First-principles data

When SnSi₅Ge₆ (Pmm2) is calculated with HSE06 hybrid DFT (remark: doubtful: the step to a band edge, which was taken from another method's bands, may not hold here), the theoretical smallest valence-to-conduction band gap at the same k-point is 0.798 eV. We ran HSE06@PBE on MgLa₂O₄ (I4/mmm) ((001) in-plane biaxial strain of +0.8%) and found that its theoretical bandgap is 4.24 eV. We ran PET-MAD-S 1.6 (machine-learned potential) on Li₈PtO₆ (R3̄) (under an applied pressure of 2.5 GPa) and found that its V/N is 8.2 Å³ per atom. We ran MACE-MPA-0 (machine-learned potential) on B2 RuAl (Pm3̄m) ((001) in-plane biaxial strain of -2.4%) (remark: without LO-TO splitting) and found that its highest-frequency Γ mode without LO–TO splitting is 318 cm-1. When β-SiC is calculated with GW (G0W0 from PBE), the theoretical bandgap is 2.20 eV. In experiments on it, the band gap is 2.4 eV (3C, 300 K). We ran DFT (PBEsol) on VNbO₄ (Cmmm) and found that its V/N is 10.8 Å³ per atom. When Sr₂TiTaO₆ (I4/m) is calculated with MACE-MPA-0 (machine-learned potential), the ΔEf is -3.20 eV atom⁻¹. We ran PET-MAD-S 1.6 (machine-learned potential) on Mg2MoN2Cl (P-6m2) (remark: without LO-TO splitting) and found that its highest-frequency Γ mode without LO–TO splitting is 630 cm-1. When Fe (Fm3̄m) is calculated with DFT (PBE) (remark: doubtful), the average DOS within approximately ±0.2 eV of the Fermi level is 1.608 states/eV per atom, the mean Fermi speed is 3.770 10⁵ m/s, the polarization-averaged intraband plasma energy is 8.497 eV and the ρ0λ averaged over transport directions is 3.102 10⁻¹⁶ Ω m². Measurements on Fe (Im-3m) find a plasma energy of 4.09 eV (by Drude fit to optical constants). We ran WC on thenardite (Na₂SO₄) (Fddd) ((001) in-plane biaxial strain of +1.5%) and found that its me* is 0.51 mₑ. We ran HSE06@PBE on chalcopyrite BeGeP₂ (uniaxially strained by +3% along [001], zero transverse strain) and found that its theoretical smallest valence-to-conduction band gap at the same k-point is 2.040 eV. We ran SevenNet-l3i5 (machine-learned potential) on Sc₃InN₄ (R3̄m) and found that its V/N is 11.9 Å³ per atom. We ran DFT (PBE) on Cu2HgSnS4 (I-42m) (remark: doubtful: it includes the strain energy of another functional's geometry) and found that its ΔEf is -0.29 eV atom⁻¹. When Na2V3S6Te (P-62m) is calculated with rSCAN (remark: doubtful: it includes the strain energy of another functional's geometry), the ΔEf is -1.10 eV atom⁻¹. We ran SevenNet-l3i5 (machine-learned potential) on wurtzite CuCl (P63mc) and found that its V/N is 19.7 Å³ per atom. As measured, it has a volume of 21.25 Å³/atom (diffraction). We ran DFT-LDA on Co₂AgCu₂ (R3̄m) and found that its average DOS within approximately ±0.2 eV of the Fermi level is 0.612 states/eV per atom, its DOS spin polarization near EF is -47.11 % and its maximum local spin moment is 1.642 Bohr magnetons.